HfTaNbN3 (I4mm, No. 107) was studied in SevenNet-l3i5 (machine-learned potential) (remark: doubtful: it relaxed to a cell whose proportions differ from the given one's by over 8%), where its bulk modulus B0 equals 204 GPa.
open-framework silicon (Si24) (Cmcm, No. 63) was studied in GGA-PBE, where its bulk modulus B0 equals 77 GPa. When Si (Cmcm) is measured, the bulk modulus is 91 GPa (powder, synchrotron X-ray diffraction in a diamond anvil cell).
Within MACE-MPA-0+D3(BJ) (machine-learned potential), AgAl5Se8 (F-43m, No. 216) is found to have a bulk modulus B0 of 77 GPa.
Within MACE-MPA-0 (machine-learned potential), Fe2CoPt (P4mm, No. 99) is found to have a bulk modulus B0 of 197 GPa.
Within PBE+D3(BJ), HfSSe (P3m1) is found to have a bulk modulus B0 of 38 GPa.
bismuth pentafluoride (BiF5) (I4/m, No. 87) was studied in DFT-LDA (remark: doubtful: it relaxed to a cell whose proportions differ from the given one's by over 8%), where its bulk modulus B0 equals 39 GPa.
Within r²SCAN, zinc blende aluminum antimonide is found to have a bulk modulus B0 of 56 GPa. In the lab, it shows a bulk modulus of 58.2 GPa.
MgCdCo2O4 (Pm, No. 6) was studied in MACE-MPA-0 (machine-learned potential), where its bulk modulus B0 equals 117 GPa.
Within MACE-MPA-0+D3(BJ) (machine-learned potential), Bi2Se2ICl (Pmn21, No. 31) (remark: doubtful: it relaxed to a cell whose proportions differ from the given one's by over 8%) is found to have a bulk modulus B0 of 22 GPa.
Within SevenNet-0 (machine-learned potential), ZrNbCrN3 (Imm2, No. 44) is found to have a bulk modulus B0 of 282 GPa.
Within SevenNet-l3i5 (machine-learned potential), Sr4AuInN2 (Amm2, No. 38) is found to have a bulk modulus B0 of 40 GPa.
Within GGA-PBE, Rb2AgCrF6 (Fm-3m) is found to have a bulk modulus B0 of 46 GPa.
Within MACE-MPA-0 (machine-learned potential), HfZrGe2O8 (C2/m, No. 12) is found to have a bulk modulus B0 of 195 GPa.
Within PBE+D3(BJ), Bi2Te2ClI (P3m1, No. 156) is found to have a bulk modulus B0 of 22 GPa.
Within r²SCAN, pyrite-type platinum diantimonide is found to have a bulk modulus B0 of 119 GPa.
PdSe (Fm-3m) was studied in PET-OMAD-S (machine-learned potential), where its bulk modulus B0 equals 119 GPa.
rock salt indium(III) arsenide (Fm-3m, No. 225) was studied in r²SCAN, where its bulk modulus B0 equals 72 GPa. As measured, InAs (Fm-3m) has a bulk modulus of 40.6 GPa (rock-salt, high-pressure phase, extrapolated to zero pressure, EDXD).
ThPt3 (Pm-3m, No. 221) was studied in GGA-PBEsol, where its bulk modulus B0 equals 202 GPa.
NaBi2 (Fd-3m, No. 227) was studied in GGA-PBEsol, where its bulk modulus B0 equals 36 GPa.
Within revPBE, cubic BaZrO3 (Pm-3m) is found to have a bulk modulus B0 of 140 GPa.
Ti2HfCN2 (I4/mmm, No. 139) was studied in PET-OMat-S (machine-learned potential), where its bulk modulus B0 equals 253 GPa.
B2 AlCo was studied in GGA-PBEsol, where its bulk modulus B0 equals 195 GPa. Experiment gives AlCo (Pm-3m) a bulk modulus of 162 GPa.
vacancy-ordered double perovskite rubidium hexachlorozirconate (Fm-3m, No. 225) was studied in SevenNet-0 (machine-learned potential), where its bulk modulus B0 equals 8 GPa.
Fe3Co2 (C2/m, No. 12) was studied in PET-OMat-S (machine-learned potential), where its bulk modulus B0 equals 175 GPa.